Computed values

We ran r2SCAN on Zr3Al2 (No. 127) and found that its formation energy from the elements is -0.44 eV atom⁻¹. In experiments on Zr3Al2 (tetragonal Zr3Al2 type (tP20), P42/mnm), the formation enthalpy is -245 kJ/mol, or -0.5079 eV/atom (298 K, solution calorimetry in liquid Al).
We ran r2SCAN on the (001) surface of Cu6SnGe (Pmm2) (remark: on the CuGe side of (001), nearest to Cu) and found that its kinetic barrier to dissociation of surface-bound CO2 with the r2SCAN meta-GGA is 1.28 eV, its dissociative adsorption barrier of gas-phase CO2 (r2SCAN) is 1.161 eV, its final-state energy for CO2 dissociation onto adjacent sites (r2SCAN) is 0.79 eV and its r2SCAN saddle-point energy for CO2 dissociation is 1.16 eV.
We ran r2SCAN on Sc2Ir3Si4 (No. 64) and found that its elongation of the crystal's equilibrium form is 1.02, its Wulff shape flatness is 1.11, its fraction of the Wulff shape covered by the predominant {hkl} family is 30 %, its surface energy weighted by Wulff facet area fractions is 1.695 J m-2, its 5 nm particle formation energy is -0.782 eV atom⁻¹ and its equilibrium morphology sphericity is 0.96.
We ran r2SCAN on Cu6ZnGe (No. 25) and found that its formation energy from the elements is -0.03 eV atom⁻¹.
We ran r2SCANh on LiCuMg28Al2O32 (Cmmm) and found that its theoretical density is 3.74 g/cm3 and its ΔE vs. competing phases is 36 meV atom⁻¹.
When K2MnSe2 (No. 72) is calculated with r2SCAN, the rigidity modulus is 11 GPa and the E is 28 GPa.
When SrSnS3 (No. 62) (face: (1 0 1)) is calculated with a search for surface states (r2SCAN+rVV10), the computed portion of the bandgap spanned by surface states is 0.26 eV, the computed extension of filled surface states into the gap from the valence band edge is 0.26 eV and the computed extent of unoccupied surface states into the band gap is 0.00 eV.
When Zn17FeW18N36 (No. 12) is calculated with r2SCAN, the net magnetic moment μ is 0.00 μB/atom.
We ran r2SCAN on Mg2Ir5BeB2(110) (No. 127) and found that its CO adsorption energy (r2SCAN) is -2.351 eV.
We ran HSE06 on Bi8Zn16NbV7O48 (No. 1) and found that its computed E_g^SOC is 3.99 eV.
We ran r2SCAN on Mg2CrRh5B2 (P4/mbm) and found that its bulk modulus B is 185 GPa.
When a single oxygen impurity atom in Hf4AlC2 (No. 63) is calculated with r2SCAN, the heat of solution of oxygen on the carbon sublattice is -5.57 eV, the heat of solution of oxygen on the carbon sublattice at the solubility limit is 0.07 eV and the volume change per O atom substituting for C is -2.7 Å³.
When HgZn2S3 (No. 9) is calculated with r2SCAN+rVV10, the net magnetic moment μ is 0.00 μB/atom.
When a neutral vacant oxygen site in AgTaWO6 (No. 146) (O-rich) is calculated with r2SCAN, the defect formation enthalpy ΔH_f is 4.59 eV.
We ran r2SCAN, harmonic on Hf2CuN (No. 194) and found that its minimum optical phonon frequency at q = 0 (r2SCAN, imaginary given as negative) is 35 cm⁻¹, its ω_max(Γ) (r2SCAN, no LO-TO splitting) is 501 cm⁻¹, its r2SCAN frequency of the softest cell-doubling mode (imaginary shown as negative) is 24 cm⁻¹, its frequency of the leading phonon instability in r²SCAN (negative, 0 if no mode is unstable) is -31 cm⁻¹ and its maximum phonon wavenumber at the r2SCAN level is 523 cm⁻¹.
When GdPdCu4 (F-43m) is calculated with r2SCAN, the bulk modulus B is 130 GPa.
When GdCuSb2(113) (No. 129) is calculated with r2SCAN, the WF is 4.11 eV.
When ullmannite-type PdSbS is calculated with r2SCAN, the formation energy E_f of the most favorable swap defect between two different elements is 2.44 eV.
When a neutral vacant aluminum site in CdAl4As3PSe (No. 160) (Al-rich) is calculated with r2SCAN, the defect formation enthalpy ΔH_f is 4.57 eV.
We ran r2SCAN on Co6Si2B (P-62m) (no spin) and found that its theoretical density is 8.00 g/cm3, its cohesion energy is 5.00 eV atom⁻¹ and its density of states at the Fermi energy is 1.484 per eV per atom.
We ran r2SCAN on Ti4GeN3(10-12) (No. 194) and found that its WF is 3.31 eV.
When the (101) surface of SrPdIn (Pnma) is calculated with the study of adsorption in HSE06 (starting from r2SCAN's structures), the adsorption energy E_ads of H at the HSE06 level is -0.29 eV, the adsorption energy E_ads of S at the HSE06 level is -1.961 eV and the difference in adsorption energies (H minus S) at the HSE06 level is 1.67 eV.
When ZrS3 (No. 11) is calculated with r2SCAN+rVV10, the exfoliation energy normalised by in-plane area is 20.4 meV/Å².
We ran LDA on B20 PtAl(110) (No. 198) and found that its surface energy σ is 2.06 J m-2.
When interstitial iron in Cs2K2TeO5 (No. 136) is calculated with r2SCAN (remark: with the framework broken), the binding energy E_b of one inserted Fe atom is -1.08 eV.
We ran HSE06 on MgSiAsP (No. 24) and found that its computed E_gap is 1.85 eV.
We ran r2SCAN+rVV10 on GaHf3N4(110) (No. 221) and found that its surface energy σ is 1.09 J m-2.
When Ta24W7Bi (No. 225) is calculated with r2SCAN, the mean atomic volume is 17.6 Å3/atom.
When kyawthuite (BiSbO4) (No. 15) is calculated with r2SCAN, the formation energy from the elements is -1.51 eV atom⁻¹.
When LiSrP (P63/mmc) is calculated with r2SCAN+rVV10, the rigidity modulus is 41 GPa and the E is 96 GPa.
When the (100) surface of Ni2GeO4 (Fd-3m) (atoms: as cut, against: GaAs) is calculated with r2SCAN+U, the depth of the valence band maximum below the vacuum level in semilocal DFT is 6.85 eV, the χ (semilocal DFT) is 4.03 eV, the conduction band offset relative to GaAs (semilocal DFT) is 0.12 eV, the VBO for holes coming from GaAs (non-hybrid DFT) is 1.73 eV and the limiting barrier height for carriers from GaAs without a hybrid functional is 0.12 eV.
We ran HSE06 on Zn2Si2As3P (No. 5) and found that its computed E_gap is 1.78 eV.